Simulation summary

Within HSE06, the (100) surface plane of tetragonal Pb2SSe in P4/nmm (slab thickness = 6.4 Å) is found to have a calculated direct gap E_g,dir of 1.483 eV. Experimentally, bulk PbS0.5Se0.5 (alloy, Fm-3m) has a band gap of 0.33 eV (300 K).
Within r²SCANh, cubic CdS in F-43m is found to have a calculated VBM–CBM gap of 2.15 eV. Measurements on it find a band gap of 2.42 eV (sphalerite, 298 K).